orthorhombic O₅Ta₂ (Cmmm), +3% uniaxial deformation along [100], cell otherwise fixed
functional: HSE06@PBE
calculated min. direct gap: 4.446 eV
lab value: unstrained O5Ta2 (Amm2): band gap 4.0 eV (powder, diffuse reflectance)

monoclinic AlNbO₄
functional: HSE06@PBE
calculated min. direct gap: 5.940 eV

Hf2ZrGeO8 (Cmmm)
functional: HSEsol
calculated min. direct gap: 4.053 eV

1T-HfSe₂
functional: GW (G₀W₀@LDA)
calculated min. direct gap: 1.965 eV
lab value: smallest direct gap 2.02 eV (1T, reflectivity)

monoclinic GeMg₂O₆Sn (Cc)
functional: GGA-PBE
calculated min. direct gap: 2.131 eV

Al2S3 (R-3)
functional: LDA
calculated min. direct gap: 2.290 eV
lab value: Al2S3 (P61): band gap 4.1 eV

YGaN2 (R-3m)
functional: GGA-PBEsol
calculated min. direct gap: 1.913 eV

double perovskite MgO₆Pb₂Te (Fm-3m)
functional: HSEsol
calculated min. direct gap: 4.130 eV

tetragonal BeSe (P4₂/mnm)
functional: revPBE+D3(BJ)
calculated min. direct gap: 3.302 eV
lab value: BeSe (zincblende, F-43m): smallest direct gap 5.5 eV (direct gap at zone centre)

Mo2SSe3 (P-6m2)
functional: HSE06@PBE
calculated min. direct gap: 1.096 eV

trigonal Al₂GaN₃ (P3m1), +1% [0001] uniaxial strain
functional: HSE06@PBE
calculated min. direct gap: 4.241 eV
lab value: Al2GaN3 (alloy, P63mc): band gap 4.87 eV (film, optical transmittance and reflectance)

trigonal SSe₃SnZr (P3m1), +2% biaxial strain in (0001), no Poisson relaxation
functional: PBE+D3(BJ)
calculated min. direct gap: 1.001 eV

rhombohedral CdMg₂O₆Zn₃ (R3), +2.4% uniaxial deformation along [0001], cell otherwise fixed
functional: HSE03
calculated min. direct gap: 2.613 eV

trigonal SSeZn₂ (P3m1)
functional: HSEsol
calculated min. direct gap: 2.339 eV

α-GaN, +1% [1-100] uniaxial strain
functional: PBE0@PBE
calculated min. direct gap: 3.799 eV
lab value: unstrained GaN (hexagonal, P63mc): band gap 3.4 eV

GeSb2Se4, sheet, -1.5% biaxial strain in its plane
functional: LDA
calculated min. direct gap: 0.490 eV